Calculated properties

1. Mo2Pt3Pd (Pmm2), +2% biaxial strain in the (001) plane: LDA (VWN) calculated band gap Eg 0.00 eV
2. zinc-blende indium arsenide, (111) biaxial strain, ε = +2.4%: PBEsol total energy per atom referenced to zero strain 10.77 meV atom⁻¹, avg. in-plane stress (+ = tension) 2.519 GPa
3. CdBi₂SnS₆, 2D sheet: HSE06 calculated band gap Eg 1.60 eV
4. GaAlSb2 (P-4m2): PBE calculated band gap Eg 0.37 eV
5. fcc gold: revPBE elastic constant C44 24.79 GPa, Poisson's ratio (Voigt–Reuss–Hill average) 0.433, polycrystalline longitudinal elastic wave velocity vl 2.901 km/s, transverse wave speed cT in a polycrystalline solid 0.995 km/s, Debye characteristic temperature from elastic data 127.3 K [experiment: C44 = 42 GPa (cubic, single crystal, 296.5 K), Poisson's ratio = 0.42 (fcc, as drawn), longitudinal speed of sound = 3.24 km/s (approximate), transverse speed of sound = 1220 m/s, Debye temperature = 165 K (fcc, 0 K, calorimetric)]
6. lithium nickel vanadate (Imma): r2SCAN magnetization M 0.00 μB/atom
7. LiMnAs (P4/nmm), (001) biaxial strain, ε = +0.5%: rSCAN maximum local spin moment 4.085 μ_B, total energy per atom referenced to zero strain 0.253 meV atom⁻¹, avg. in-plane stress (+ = tension) 0.545 GPa [experiment: LiMnAs (P4/nmm): ordered moment = 3.72 μB (for Mn, at 1.6 K, by neutron diffraction, on a powder)]
8. CaBi2O4 (Imma): PBE0@PBE calculated Eg^dir 3.314 eV
9. hcp Ru (P63/mmc), +1.5% biaxial strain in the (10-10) plane: PBE (remark: without LO-TO splitting) highest-frequency Γ mode without LO–TO splitting 227 cm-1
10. Au2O3I (R-3m), at 4 GPa: PBEsol density of states within about 0.4 eV of the Fermi energy 0.706 states/eV per atom
11. BaAu₅ (P6/mmm), uniaxially strained by +3% along [11̄00]: PBEsol V/N 21.5 Å³/atom [experiment: unstrained BaAu5 (P6/mmm): volume = 21.23 Å³/atom (diffraction)]
12. tungsten dioxide, 2D sheet: PBE mean in-plane stiffness (2D Young's modulus) 239.4 N/m
13. GeSi₆C (Pm): GFN1-xTB (tight binding) V/N 19.2 Å³/atom
14. Ti₃B₂Si (P6₃/mmc), (0001) biaxial strain, ε = +1.6%: PBE density of states within about 0.4 eV of the Fermi energy 0.612 states/eV per atom, total energy per atom referenced to zero strain 3.946 meV atom⁻¹, avg. in-plane stress (+ = tension) 3.351 GPa
15. Al₂PSb (P4̄m2), uniaxially strained by -1.2% along [100]: rev-vdW-DF2 minimum optical phonon frequency ω_min at the Γ point (imaginary modes negative) 95.81 cm-1
16. Zn₅S₂Se₂Te (I4mm): PBEsol calculated band gap Eg 0.00 eV